* cubic Ba2InPuO6 (Fm-3m): r2SCAN calculated band gap 1.26 eV
* monoclinic La2CuAuSe4 (P2/c): r2SCAN+rVV10 formation energy -1.51 eV per atom
* cubic TlPaS3 (Pm-3m): r2SCAN+rVV10 formation energy -1.36 eV per atom
* cubic Tl2MnPdF6 (Fm-3m): r2SCAN+U net magnetic moment 0.30 μB per atom
* monoclinic Li2FeO3 (C2/m): HSE06 band gap by HSE06 2.26 eV
* orthorhombic Be3WN4 (Pmn21): r2SCAN net magnetic moment 0.00 μB per atom
* Ni2PdO4 (Fd-3m): r2SCAN net magnetic moment 0.00 μB per atom
* tetragonal K2CuAuF6 (I4/mmm): r2SCAN formation energy -2.08 eV per atom
* cubic TaCo2 (Fd-3m), spin-unpolarized: r2SCAN volume 12.3 Å³ per atom [experimental value: TaCo2 (Fd-3m): volume 12.59 Å³/atom (diffraction)]
* rhombohedral LiFe2Cr3O8 (R-3m): r2SCAN density 4.78 g/cm³, energy above competing phases -10 meV/atom, cohesive energy 5.34 eV/atom
* cubic LiNiAl2 (Fm-3m): r2SCAN net magnetic moment 0.00 μB per atom
* kesterite Cu2ZnSnSe4 (I-4): r2SCAN density 5.63 g/cm³, energy above competing phases 4 meV/atom, cohesive energy 3.30 eV/atom [experimental value: density 5.689 g/cm³ (tetragonal)]
* rhombohedral MnCl (R-3m): r2SCAN+U+rVV10 volume 21.6 Å³ per atom
* monoclinic HgVO3 (C2/m): r2SCAN net magnetic moment 0.00 μB per atom
* tetragonal Y2Ni2Ir2P3 (I-4m2): r2SCAN formation energy -1.13 eV per atom
* triclinic PdPt2S6 (P-1): HSE06+D3 formation energy -0.37 eV per atom
* triclinic Na6Ni5Mn6O21(O2) (P1): r2SCAN+U volume 11.3 Å³ per atom
* hexagonal LiZr5Sn3 (P63/mcm): r2SCAN net magnetic moment 0.00 μB per atom
* GaGeTe (R-3m): r2SCANh calculated least direct gap 1.03 eV, calculated band gap with spin-orbit coupling 0.95 eV, density 5.24 g/cm³, energy above competing phases -2 meV/atom [experimental value: density 5.46 g/cm³ (rhombohedral, calculated from lattice parameters, X-ray)]
* tetragonal Li2CdZnSb2 (I-42d): r2SCAN+rVV10 density 5.32 g/cm³, energy above competing phases 8 meV/atom, cohesive energy 2.41 eV/atom
* orthorhombic CsFe2AuO5 (Pmma): r2SCAN+U net magnetic moment 0.00 μB per atom
* tetragonal ScPtCu (P4/nmm): r2SCAN volume 16.6 Å³ per atom
* tetragonal Li4Al3H12(BH4) (I-4): r2SCAN formation energy -0.22 eV per atom
* NaNbV2O8 (Pmn21): r2SCAN+rVV10 volume 12.5 Å³ per atom